{"formula": "Cd2Zn3S5", "sg": "C2", "xc": "HISS", "calculated smallest direct gap [eV]": 3.191}
{"formula": "TlSe-type In0.5Ga0.5Te", "sg": "I4/mcm, #140", "case": "(100) face, 4.1 Å film", "xc": "HSE06 hybrid DFT", "calculated smallest direct gap [eV]": 0.989}
{"formula": "monoclinic CsCdInP2", "sg": "C2/m, #12", "case": "(100) face, 20.5 Å film", "xc": "sX-LDA", "calculated smallest direct gap [eV]": 0.960}
{"formula": "hexagonal BaAgP", "sg": "P63/mmc, #194", "case": "(11-20) face, 8.9 Å film", "xc": "HSE06 hybrid DFT", "calculated smallest direct gap [eV]": 1.094}
{"formula": "monoclinic BaScAuTe3", "sg": "P21/m, #11", "case": "(010) face, 13.0 Å film", "xc": "DFT-LDA", "calculated smallest direct gap [eV]": 0.910}
{"formula": "orthorhombic NaCuZrTe3", "sg": "Pnma, #62", "case": "(100) face, 22.1 Å film", "xc": "r2SCAN meta-GGA", "remark": "doubtful: the gap is so narrow that the bands may be crossed or inverted", "calculated smallest direct gap [eV]": 0.127}
{"formula": "monoclinic AuAsO3", "sg": "C2/m, #12", "case": "(100) face, 4.8 Å film", "xc": "HSE06 hybrid DFT", "calculated smallest direct gap [eV]": 2.396}
{"formula": "monoclinic SrSbO2Cl", "sg": "P21/m, #11", "case": "(110) face, 10.5 Å film", "xc": "HISS", "calculated smallest direct gap [eV]": 4.732}
{"formula": "monoclinic MgAg2SiSSe3", "sg": "Cm, #8", "case": "(010) face, 12.2 Å film", "xc": "HSE06 hybrid DFT", "calculated smallest direct gap [eV]": 2.333}
{"formula": "hexagonal Rb3OI", "sg": "P63/mmc, #194", "case": "(11-20) face, 15.4 Å film", "xc": "HSE06 hybrid DFT", "calculated smallest direct gap [eV]": 1.575}
{"formula": "monoclinic Na2HgF4", "sg": "C2/m, #12", "case": "(010) face, 5.1 Å film", "xc": "r2SCAN meta-GGA", "calculated smallest direct gap [eV]": 2.007}
{"formula": "monoclinic ordered CdS0.75Te0.25", "sg": "Cm, #8", "case": "(010) face, 10.6 Å film", "xc": "HSE06 hybrid DFT", "calculated smallest direct gap [eV]": 2.371}
{"formula": "γ-TaNO", "xc": "optB88-vdW", "calculated smallest direct gap [eV]": 2.396, "experiment": "smallest direct gap 2.59 eV (powder, optical)"}
{"formula": "tetragonal ordered ZnS0.8Te0.2", "sg": "I-4, #82", "case": "(100) face, 4.3 Å film", "xc": "r2SCAN meta-GGA", "calculated smallest direct gap [eV]": 2.446}
{"formula": "orthorhombic CaMgGe", "sg": "Pnma, #62", "case": "(100) face, 11.1 Å film", "xc": "GW (G0W0 from r²SCAN)", "calculated smallest direct gap [eV]": 0.525}
{"formula": "tetragonal Zn2SiO4", "sg": "I-42m, #121", "case": "(101) face, 4.0 Å film", "xc": "HSE12", "calculated smallest direct gap [eV]": 5.172, "experiment": "bulk Zn2SiO4 (willemite, R-3): band gap 5.4 eV"}
{"formula": "CaHSBr", "sg": "P63mc", "case": "(11-20) surface, 4.3 Å film", "xc": "r2SCAN meta-GGA", "calculated smallest direct gap [eV]": 4.875}
{"formula": "trigonal AlGeO3", "sg": "P-31m, #162", "case": "(10-10) face, 4.2 Å film", "xc": "MS-PBEl", "calculated smallest direct gap [eV]": 3.329}
{"formula": "MgTaIrZn", "sg": "F-43m", "xc": "r2SCAN meta-GGA", "remark": "doubtful: the gap is so narrow that the bands may be crossed or inverted", "calculated smallest direct gap [eV]": 0.994}
{"formula": "rhombohedral SiBiTe3", "sg": "R-3, #148", "case": "atomically thin sheet, 3 layers", "xc": "sX-LDA", "calculated smallest direct gap [eV]": 1.317, "experiment": "bulk SiBiTe3 (R-3): band gap 0.25 eV (infrared absorption edge)"}
{"formula": "orthorhombic CaZnSn", "sg": "Pnma, #62", "case": "(001) face, 4.0 Å film", "xc": "HSEsol", "calculated smallest direct gap [eV]": 0.806}
{"formula": "rhombohedral NaLuSe2", "sg": "R-3m, #166", "case": "(11-20) face, 10.0 Å film", "xc": "TASK", "calculated smallest direct gap [eV]": 2.885}
{"formula": "BaMg2As2", "sg": "I4/mmm", "case": "(100) surface, 12.9 Å film", "xc": "HISS+SOC", "calculated smallest direct gap [eV]": 1.088}
{"formula": "orthorhombic Ba5Sb4", "sg": "Cmce, #64", "case": "(001) face, 18.0 Å film", "xc": "sX-LDA", "calculated smallest direct gap [eV]": 0.779}